DFT results

According to PBE+D3, Rb$_4$Si$_2$GeCS$_2$ [Cm, no. 8] (+1.6% strain applied along the [100] axis) has a calculated band-gap energy of 1.1 eV.
At the PBE level, a sheet of SnPtSe4 (-1.2% uniaxial strain in its plane, at right angles to a shortest lattice vector) shows an E$_{vac}$ − E$_{CBM}$ of 4.6 eV.
At the r2SCAN level, CdMgC$_2$S$_6$ [R$\bar{3}$, no. 148] (+0.5% equibiaxial strain in (0001)) shows a cell parameter a of 5.969 Å, a lattice parameter c of 18.77 Å, a crystallographic density D$_x$ of 3.037 g cm⁻³, a mean nearest-neighbour (NN) spacing of 1.896 Å, a shortest Mg nearest-neighbour distance of 2.596 Å and a largest Mg–ligand distance in the first coordination shell of 2.596 Å.
In the lab, Si0.5Ge0.5 (diamond-type random alloy, Fd-3m) shows a highest zone-centre phonon of 490 cm⁻¹ (film, 300 K, Raman scattering). At the Tersoff (force field) level, wurtzite SiGe (uniaxial ε_[11$\bar{2}$0] = -4.5%, ε$_⊥$ = 0) (remark: without LO-TO splitting) shows a highest phonon wavenumber at q = 0 (without LO–TO splitting) of 483 1/cm.
At the PBEsol level, TiV$_2$NbSi$_8$ [Pmm2, no. 25] shows a density of states N(E) averaged over approximately E$_F$ ± 0.4 eV of 0.528 states/eV per atom.
At the PBE level, PdMg [P4/mmm, no. 123] shows a density of states N(E) averaged over approximately E$_F$ ± 0.2 eV of 0.371 states/eV per atom, a VRH shear modulus G of 32.46 GPa, a Young's modulus (Voigt–Reuss–Hill average) of 87.11 GPa, a ΔE relative to the CsCl-type structure of -1.76 meV/atom, a Poisson's ratio (Voigt–Reuss–Hill average) of 0.342 and a longitudinal acoustic velocity (polycrystalline average) of 4.534 km s⁻¹.
According to PBE, Ag$_2$As$_2$S$_3$TeSe$_2$ [Cm, no. 8] has a density of states N(E) averaged over approximately E$_F$ ± 0.2 eV of 0.308 states/eV per atom.
Measurements on GaAs (F-43m) find a bulk modulus of 75.5 GPa. According to PBE+D3(BJ), rock salt gallium monoarsenide has a bulk modulus B$_0$ of 79 GPa.
According to LDA, a 2D form of Pd$_2$SeTe (with the lattice vectors of Mn$_2$SeTe) has a density of states N(E) averaged over approximately E$_F$ ± 0.2 eV of 0.836 states/eV per atom.
At the PBEsol level, α-CTa$_2$ [P$\bar{3}$m1, no. 164] (remark: without LO-TO splitting) shows a highest phonon wavenumber at q = 0 (without LO–TO splitting) of 666 1/cm.
At the RPBE level, LiAgF$_2$ [R$\bar{3}$m, no. 166] (-2% strain applied along the [1$\bar{1}$00] axis) shows a volume of 14 Å3/atom.
At the SevenNet-0 (machine-learned potential) level, KNaTa$_2$O$_6$ [P4/mmm, no. 123] (+1.2% equibiaxial strain in (110)) shows a volume of 13 Å3/atom.
At the LDA level, TiMoSeS [P3m1, no. 156] shows a density of states N(E) averaged over approximately E$_F$ ± 0.2 eV of 0.664 states/eV per atom and an average band velocity magnitude at E$_F$ of 3.918 10⁵ m/s.
When Mo0.5W0.5S2 (alloy, P63/mmc) is measured, the smallest direct gap is 1.86 eV (300 K, A exciton transition energy, exciton binding not added). According to vdW-DF-cx, WMoS$_4$ [P$\bar{6}$m2, no. 187] has a calculated direct gap E$_g$,dir of 1.545 eV.
According to r2SCAN+D3(BJ), WMo3S4Se4 [P3m1] (+1% biaxial strain in the (0001) plane) has a hole eff. mass (directional harmonic avg.) of 0.864 m0, a ΔE vs. the undeformed cell of 2.913 meV/atom and a mean in-plane stress (negative in compression) of 2.543 GPa.
At the PBEsol level, HfZrV$_2$O$_8$ [C222, no. 21] shows a magnetization M of 0.2 Bohr magnetons per atom.
Experimentally, unstrained KF (Fm-3m) has a volume of 19.11 Å³/atom (diffraction). At the PBEsol level, B1 potassium fluoride (+1.5% strain applied along the [111] axis) shows a volume of 19 Å3/atom.
At the LDA level, Pt$_2$Ni$_6$GeSi$_7$ [Pm, no. 6] (-3% equibiaxial strain in (001)) shows a density of states N(E) averaged over approximately E$_F$ ± 0.4 eV of 0.341 states/eV per atom.
At the SevenNet-l3i5+D3(BJ) (machine-learned potential) level, cubic perovskite potassium trifluoromagnesate (-0.5% equibiaxial strain in (110)) shows a min. optical phonon freq. at Γ (imag. as negative) of 150.1 1/cm.
Experiment gives SrSnO3 (Pnma) a band gap of 3.9 eV (powder, 295 K, UV-Vis-NIR reflectance). At the SCAN level, cubic strontium tin oxide shows a calculated band-gap energy of 2.1 eV.
In the lab, Se (P3121) shows a smallest direct gap of 1.95 eV (at an unstated temperature). According to HSE06@PBE, Se (elemental selenium) [P3$_1$21, no. 152] has a calculated direct gap E$_g$,dir of 1.087 eV.
According to PBE, Sn$_2$Pb$_4$C$_3$Ge$_3$ [P3m1, no. 156] has a formation enthalpy of 0.8 eV atom⁻¹.
At the PBEsol level, Ag$_4$PdCuSn$_2$ [Pm, no. 6] (+0.75% equibiaxial strain in (001)) shows a cell parameter a of 5.026 Å, a b lattice parameter of 4.685 Å, a lattice parameter c of 5.806 Å, a crystallographic density D$_x$ of 10.19 g cm⁻³, a mean nearest-neighbour (NN) spacing of 2.816 Å and a shortest Sn nearest-neighbour distance of 2.819 Å.
When Cu2O (Pn-3m) is measured, the highest zone-centre phonon is 79 meV (Γ4- (Γ15-) mode). According to LDA+U, cuprite red copper oxide (remark: without LO-TO splitting) has a highest phonon wavenumber at q = 0 (without LO–TO splitting) of 672 1/cm.
According to LDA, MgHgS2 [R3m] (-0.8% uniaxial strain along [11-20]) has a min. optical phonon freq. at Γ (imag. as negative) of 42.70 1/cm.
According to r2SCAN, RuAl$_2$ [P$\bar{3}$m1, no. 164] has a volume of 15 Å3/atom.
At the PBE level, CsCl-type caesium hydride shows a static dielectric constant of 18.
Measurements on unstrained SnSe (orthorhombic distorted rock salt) find a band gap of 0.9 eV (300 K, indirect). At the HSE06@PBE level, beta-stannous selenide (ε$_{biax}$ = +1.6% in the (010) plane, all other strains zero) (remark: doubtful) shows a calculated band-gap energy of 0.9 eV.
According to PBEsol, NbGeCSi [P3m1, no. 156] (with the lattice vectors of TiGeCSi) has a calculated band-gap energy of 0.0 eV.
According to MACE-MPA-0+D3(BJ) (machine-learned potential), BaCaTi2O6 [P4/mmm] has a formation enthalpy of -3.3 eV atom⁻¹.
According to MACE-MPA-0 (machine-learned potential), MgCdZn2O4 [P3m1] (+1.5% biaxial strain in the (0001) plane) has a ΔE vs. the undeformed cell of 2.992 meV/atom and a mean in-plane stress (negative in compression) of 2.329 GPa.
In experiments on unstrained CrPb2O5 (C2/m), the volume is 16.09 Å³/atom (diffraction). At the PET-MAD-S 1.6 (machine-learned potential) level, CrPb$_2$O$_5$ [C2/m, no. 12] (+1.6% strain applied along the [100] axis) shows a volume of 16 Å3/atom.